HSE06+D3(BJ) run on monoclinic C₆N₄ in P2₁/c, monoclinic, under an applied pressure of 1 GPa finished: theoretical minimum vertical band gap = 3.087 eV
PBEsol run on orthorhombic PbSi₃CGe₃ in Amm2, orthorhombic finished: electronic density of states near the Fermi level (within about 0.2 eV) = 0.274 states/eV per atom
rVV10 run on tetragonal Pd₇V in I4/mmm, tetragonal, uniaxial strain ∥ [110]: -1% finished: electronic density of states near the Fermi level (within about 0.2 eV) = 1.063 states/eV per atom
PET-MAD-S 1.6 (machine-learned potential) run on hexagonal ScRbTe₂ in P6₃/mmc, hexagonal finished: arithmetic mean of the Voigt and Reuss shear moduli = 20.70 GPa, VRH Young's modulus = 51.19 GPa, c11 = 58.21 GPa, c12 = 17.20 GPa, c13 = 19.48 GPa, c33 = 63.12 GPa
LDA run on Na2K in P63/mmc finished: electronic density of states near the Fermi level (within about 0.4 eV) = 0.532 states/eV per atom
r2SCAN run on rhombohedral Ni₃PtO₆ in R3, rhombohedral, +3% biaxial strain parallel to (0001), zero out-of-plane strain finished: ⟨d_NN⟩ = 1.962 Å, shortest center-to-vertex distance in the O coordination polyhedron = 1.932 Å, longest center-to-vertex distance in the O coordination polyhedron = 2.217 Å
HSE06+D3(BJ) run on AlAsSiS in P3m1 finished: theoretical minimum vertical band gap = 2.750 eV, directionally averaged hole effective mass (harmonic mean) = 0.404 mₑ
vdW-DF-C09 run on orthorhombic AlZrHf₂C₄ in Pmmm, orthorhombic finished: electronic density of states near the Fermi level (within about 0.2 eV) = 0.385 states/eV per atom
HSE06 run on orthorhombic GeO₂ in Ama2, orthorhombic finished: volume = 16.8 Å³/atom [experiment: GeO2 (P42/mnm): volume 9.23 Å³/atom (diffraction)]
DD-r2SCANH run on hexagonal AuScO₂ in P6₃/mmc, hexagonal finished: theoretical minimum vertical band gap = 3.385 eV
PBEsol run on tetragonal Mg₄PbSeTe₄ in I4/mmm, tetragonal (remark: doubtful) finished: static ε_r = 33.4
PBEsol run on orthorhombic AlGaNAs in P222₁, orthorhombic, under biaxial strain of +1% in the (010) plane finished: E_strain = 1.439 meV atom⁻¹, mean in-plane normal stress in the tension-positive convention = 1.363 GPa
HSE06 run on trigonal Gd₃Te₂Se in P-3m1, trigonal (remark: not the ground state) finished: magnetic moment per atom = 3.65 μB/atom
rVV10 run on monoclinic As₄Se₅ in P2₁/m, monoclinic, with the lattice vectors of As₄S₅ finished: theoretical bandgap = 0.56 eV
rVV10 run on orthorhombic GaInSe₃ in Cmc2₁, orthorhombic finished: electron band mass = 0.08 mₑ
r2SCAN run on triclinic Ga₄In₂NP₄As in P1, triclinic, under biaxial strain of -0.5% in the (100) plane (remark: without LO-TO splitting) finished: highest optical phonon frequency at Γ = 548 cm^-1